Task: estimate the DFT-PBEsol result for NiSi2 [Fm-3m] (+3.6% uniaxial strain along [001]).
Answer: mass per unit volume 4.840 g/cm^3, average nearest-neighbor distance 2.340 Å, shortest Si nearest-neighbour distance 2.340 Å, distance from silicon to the furthest atom in its first coordination sphere 2.340 Å and average transverse strain -1.413 %
Measurements on unstrained NiSi2 (Fm-3m) find a density of 4.83 g/cm³.

Q: What does DFT-PBEsol give for VPtSi [F-43m, cubic]?
A: The E_f is -0.4 eV/atom.

Task: estimate the PET-OMat-S (machine-learned potential) result for Ag2BiNbO6 [R-3, rhombohedral] (remark: without LO-TO splitting).
Answer: highest Γ-point phonon frequency 690 cm⁻¹

Task: estimate the PET-MAD-S 1.6 (machine-learned potential) result for Cu6TaNbTe8 [P-42m, tetragonal] (remark: without LO-TO splitting).
Answer: highest Γ-point phonon frequency 260 cm⁻¹

Task: estimate the DFT-PBE result for SrPSe3 [P21/c, monoclinic] (-0.75% (001) biaxial strain).
Answer: energy relative to the unstrained structure 0.516 meV/atom and mean in-plane normal stress in the tension-positive convention -0.272 GPa

Task: estimate the TPSS result for Mn2CoPt [P4/mmm, tetragonal].
Answer: E_f -0.2 eV/atom

Task: estimate the SCAN result for ordered InP0.5As0.5 [Pmn21, orthorhombic].
Answer: harmonic average of the effective mass of holes over crystal directions 0.092 m_0

Task: estimate the PBE+D3 result for 3C-SiC [F-43m] (-3% biaxial strain in the (111) plane).
Answer: harmonic average of the effective mass of holes over crystal directions 0.521 m_0, energy relative to the unstrained structure 38.40 meV/atom and mean in-plane normal stress in the tension-positive convention -19.91 GPa
In experiments on unstrained SiC (3C, F-43m), the hole mass is 0.45 m_e.

Q: What does SCAN give for Ru2NiCu [R3m, rhombohedral]?
A: The near-Fermi-level density of states (DOS, window half-width ≈ 0.2 eV) is 1.071 states/eV per atom and the mean magnitude of the group velocity on the Fermi surface is 3.433 10⁵ m/s.

Task: estimate the SCC-DFTB (tight binding) result for hexagonal diamond Si [P63/mmc] (+2.4% biaxial strain in the (0001) plane) (remark: without LO-TO splitting).
Answer: highest Γ-point phonon frequency 499 cm⁻¹
Experiment gives unstrained Si (4-layer polytype, P63/mmc) a highest zone-centre phonon of 516 cm⁻¹ (powder, Raman at room temperature).

Q: What does PBE0@PBE give for MgSn2O5 [Cmcm, orthorhombic]?
A: The calculated energy band gap is 4.0 eV.

Q: What does DFT-PBE give for KNaHI [P4mm, tetragonal] (remark: without LO-TO splitting)?
A: The highest Γ-point phonon frequency is 756 cm⁻¹.

Q: What does GW (G0W0@PBE) give for WO3 [P4/nmm, tetragonal]?
A: The calculated energy band gap is 1.2 eV.
Measurements on WO3 (monoclinic) find a band gap of 2.6 eV (approximate value).

Q: What does DFT-PBE give for MgMnF4 [Cmmm, orthorhombic] (uniaxial [010] strain of +3%)?
A: The a is 6.851 Å, the b is 7.072 Å, the lattice constant c is 3.177 Å, the mass per unit volume is 3.350 g/cm^3, the average nearest-neighbor distance is 2.049 Å and the shortest Mg nearest-neighbour distance is 2.015 Å.

Task: estimate the CHGNet 0.3.0 (machine-learned potential) result for InTaO3 [R32, rhombohedral] (remark: without LO-TO splitting).
Answer: highest Γ-point phonon frequency 617 cm⁻¹

Q: What does DFT (LDA) give for In2AlAs2Sb [Imm2] (+1% uniaxial strain along [001]) (remark: without LO-TO splitting)?
A: The highest Γ-point phonon frequency is 333 cm⁻¹.